Compound; Symmetry; Case; Method; Volume [Å³ per atom]; lab value
Mo7W; I4/mmm; -; r2SCAN meta-GGA; 15.7; -
Co2AuAgSr2Si4; C222; -; HSEsol; 18.2; -
RuWV2; Fm-3m; at 3 gigapascals; SG4; 13.5; -
Sn2ZnBeP2As2; P1; -; r2SCAN meta-GGA; 22.4; -
PdMg2O4; Cmmm; -; DFT-LDA; 10.5; -
HHgCl3; P-1; at 1.5 GPa; PET-MAD-S 1.6+D3(BJ) (machine-learned potential); 22.1; -
P2OS2; Cmc2_1; -; optPBE-vdW; 21.1; -
AuLaS2; C2/m; -; r2SCAN meta-GGA; 28.5; -
CuIr2; P-3m1; -; r2SCAN meta-GGA; 13.5; -
PtSrGe3; Fmm2; -; HSE06 hybrid DFT; 20.5; -
InAuY; P-62m; -; AM05; 22.2; volume = 22.24 Å³/atom (diffraction)
Zn2Cu4Y; I4/mmm; -; r2SCAN meta-GGA; 14.4; -
MgSiO3 post-perovskite; Cmcm; +2% strain applied along the [010] axis; r2SCAN meta-GGA; 8.2; unstrained MgSiO3 (Pbca): volume = 10.43 Å³/atom (diffraction)
MgZn2O3; P-3m1; -; MACE-MPA-0 (machine-learned potential); 10.0; -
GaZn2AgS4; I-42m; -; DFT-LDA; 19.5; -
Al3B2P4Sb; R3m; -; MACE-MPA-0 (machine-learned potential); 18.1; -
Zr2AuC; R-3m; -; HSE06 hybrid DFT; 17.0; -
ZrBaSiO5; C2/c; -; HSE06 hybrid DFT; 14.3; -
BeCsBrCl2; Cc; +2.4% strain applied along the [100] axis; PET-OMat-S (machine-learned potential); 35.0; -
RuSrBa2S6; I4/m; -; DFT (PBEsol); 24.0; -
PtTe; R3m; -; optB88-vdW; 23.9; PtTe (P63/mmc): volume = 19.93 Å³/atom (diffraction)
SnMgPb3Te5; R3m; -; PET-OMat-S (machine-learned potential); 33.2; -
PtCu3; Pm-3m; -; DFT (PBEsol); 12.3; -
AuMg2Eu; Cmcm; -; HSE06 hybrid DFT; 25.7; -